{"formula": "orthorhombic PrFeSb3", "sg": "Pbcm", "xc": "DFT-r2SCAN", "E_form [eV per atom]": -0.5}
{"formula": "CsBe2(BO3)F2", "sg": "R32", "xc": "DFT-r2SCAN", "stiffness matrix element C11 [GPa]": 206, "stiffness matrix element C12 [GPa]": 58.8, "stiffness matrix element C13 [GPa]": 26.7, "stiffness matrix element C33 [GPa]": 44.8, "stiffness matrix element C44 [GPa]": 21.0, "stiffness matrix element C14 [GPa]": 10.4}
{"formula": "orthorhombic YRhZn", "sg": "Cmcm", "xc": "DFT-r2SCAN", "main component Vzz of the EFG tensor at Y [×10²¹ V/m²]": 6.07, "EFG asymmetry parameter η at the Y site": 0.46, "main component Vzz of the EFG tensor at Rh [×10²¹ V/m²]": 6.44, "EFG asymmetry parameter η at the Rh site": 0.95, "main component Vzz of the EFG tensor at Zn [×10²¹ V/m²]": 7.99, "EFG asymmetry parameter η at the Zn site": 0.29}
{"formula": "orthorhombic La5In2Se2", "sg": "Cmce", "xc": "r2SCAN+rVV10", "La 5d partial density of states at the Fermi level per eV per La atom": 1.17, "La 4f partial density of states at the Fermi level per eV per La atom": 0.10, "In 5s partial density of states at the Fermi level per eV per In atom": 0.012, "In 5p partial density of states at the Fermi level per eV per In atom": 0.34, "Se 4p partial density of states at the Fermi level per eV per Se atom": 0.054}
{"formula": "Fr3PoF8", "sg": "I-42m", "xc": "DFT-r2SCAN", "DOS at EF with SOC [per eV per atom]": 0.05}
{"formula": "orthorhombic V3O5F", "sg": "Pmn21", "xc": "r2SCAN+U", "me* [m_e]": 3.50}
{"formula": "orthorhombic KNa2PtO2", "sg": "Pnnm", "xc": "DFT-r2SCAN", "nearest-neighbour Pt–O distance [Å]": 1.94, "nearest-neighbour Na–O distance [Å]": 2.24, "nearest-neighbour K–O distance [Å]": 2.85}
{"formula": "FeSb3(PO4)6", "sg": "R3", "xc": "DFT-HSE06", "theoretical band-gap energy [eV]": 4.7}
{"formula": "Y3CoAl3Sn2", "sg": "P-62m", "xc": "DFT-r2SCAN", "density of states at the Fermi level [per eV per atom]": 0.32}
{"formula": "monoclinic Tl2TeI6", "sg": "P21/c", "expt.": "volume = 40.12 Å³/atom (diffraction)", "xc": "r2SCAN+rVV10", "atomic volume [Å³/atom]": 40}
{"formula": "tetragonal BaPdSn3", "sg": "I4mm", "xc": "DFT-r2SCAN", "average interband dielectric loss factor ε″ over the 800–2500 nm band": 27}
{"formula": "tetragonal SrPd2Al9", "sg": "I41/amd", "xc": "DFT-r2SCAN", "interband ε2 at 3 eV": 16, "interband ε2 at 5 eV": 5.5}
{"formula": "cubic NpOs2", "sg": "Fd-3m", "xc": "DFT-r2SCAN", "intraband plasma frequency [eV]": 3.15, "√⟨v_F²⟩ [×10⁵ m/s]": 2.49, "λ × ρ0 [×10⁻¹⁶ Ω m²]": 13.4, "current spin polarization [%]": 22}
{"formula": "trigonal KCaCeBr6", "sg": "P-31c", "xc": "r2SCAN+U", "Br 4p-band center vs. VBM (occupied states) [eV]": -2.28}
{"formula": "triclinic C12H7BrCl2O3S", "sg": "P-1", "xc": "r2SCAN+rVV10", "per-atom electron population of the occupied C(2p) states": 2.8, "C 2p-band center vs. VBM (occupied states) [eV]": -4.82, "per-atom electron population of the occupied H(1s) states": 0.7, "H 1s-band center vs. VBM (occupied states) [eV]": -5.82, "per-atom electron population of the occupied O(2p) states": 4.6, "O 2p-band center vs. VBM (occupied states) [eV]": -4.13}
{"formula": "triclinic C4H2ClF6N3O", "sg": "P-1", "xc": "DFT-r2SCAN", "r²SCAN energy gap without spin-orbit interaction [eV]": 3.47}
{"formula": "orthorhombic Cs3KOBr2", "sg": "Immm", "xc": "r2SCAN+rVV10", "me* [m_e]": 0.41}
{"formula": "monoclinic C4H8N4", "sg": "P21/c", "xc": "r2SCAN+rVV10 shifted to the HSE06 gap", "real part of the refractive index for E ∥ b at 589 nm": 1.59, "index of refraction at 589 nm for light polarized 25° from the c-axis": 1.69, "principal refractive index at 589 nm (30° from a)": 1.75}
{"formula": "Hf4AuC2N", "sg": "R-3m", "xc": "DFT-r2SCAN", "DOS at EF with SOC [per eV per atom]": 0.38}
{"formula": "tetragonal Sr2RhAu3Ge4", "sg": "P-4m2", "xc": "DFT-r2SCAN", "nearest-neighbour Au–Ge distance [Å]": 2.55, "nearest-neighbour Rh–Ge distance [Å]": 2.55, "nearest-neighbour Sr–Au distance [Å]": 3.37}
{"formula": "Fr4HBr3", "sg": "Cmmm", "xc": "r2SCAN+rVV10", "me* [m_e]": 0.86}
{"formula": "Fe6Pd12Cu", "sg": "R-3", "xc": "DFT-r2SCAN", "μ_0M_s [T]": 1.01, "P(EF) [%]": -54}
{"formula": "BaRhAl4", "sg": "Pmma", "xc": "DFT-r2SCAN", "absorption cross section per unit volume of a small sphere in water from 400 to 700 nm [μm²/μm³]": 15, "absorption cross section per unit volume of a small sphere in water from 700 to 1350 nm [μm²/μm³]": 5.9}
{"formula": "La3MgGa2", "sg": "P4/mmm", "xc": "DFT-r2SCAN", "atomic volume [Å³/atom]": 28}